Computed values

Task: estimate the rVV10 result for zinc-blende AlAs [F-43m] (at 1.5 GPa).
Answer: effective mass of electrons 0.32 m_e
In experiments on AlAs (zinc blende, F-43m) at ambient pressure, the electron mass is 0.71 m_e (density-of-states).

Task: estimate the PET-OMat-S (machine-learned potential) result for cubic HgZnAs [F-43m].
Answer: volume per atom 23.3 Å^3/atom

Q: What does PET-OMAD-S (machine-learned potential) give for zinc-blende ZnS [F-43m]?
A: The volume per atom is 19.2 Å^3/atom.
In the lab, it shows a volume of 19.78 Å³/atom (diffraction).

Task: estimate the DFT-PBEsol result for monoclinic GaAl₂PSb₂ [Cm].
Answer: enthalpy of formation -0.22 eV/atom

Q: What does DFT-r2SCAN give for GeSiO4 [Cmmm]?
A: The hole effective mass m_h* harmonically averaged over directions is 1.268 m_e.

Q: What does DFT-PBEsol give for rhombohedral AlF₃?
A: The static relative permittivity is 4.8.
Measurements on it find a static permittivity of 6.

Task: estimate the PET-OMat-S (machine-learned potential) result for cubic HfNiGe [F-43m].
Answer: volume per atom 16.7 Å^3/atom

Q: What does DFT-PBEsol give for InP?
A: The bulk elastic modulus is 67 GPa.
Experiment gives InP (F-43m) a bulk modulus of 71 GPa (from measured elastic constants).

Task: estimate the DFT-PBEsol result for cubic Ni₃InN [Pm-3m].
Answer: D(E) averaged from about 0.2 eV below to about 0.2 eV above E_F 0.362 states/eV per atom, polarization-averaged intraband plasma energy 2.937 eV and mean ρ_0 × λ over crystal directions 19.93 10⁻¹⁶ Ω m²

Task: estimate the DFT-PBEsol result for NiPd [I41/amd] (on the lattice of NiCu).
Answer: nearest-neighbor distance averaged over all atoms 2.475 Å and mean distance between the palladium site and the 12 closest atoms 2.479 Å

Q: What does DFT (LDA) give for rhombohedral TaTiC₂ [R-3m]?
A: The calculated energy gap is 0.00 eV.

Q: What does DFT-PBEsol give for vacancy-ordered double perovskite Cs2SnCl6 [Fm-3m] (+1% biaxial strain in the (001) plane) (remark: doubtful)?
A: The hole effective mass m_h* harmonically averaged over directions is 1.707 m_e.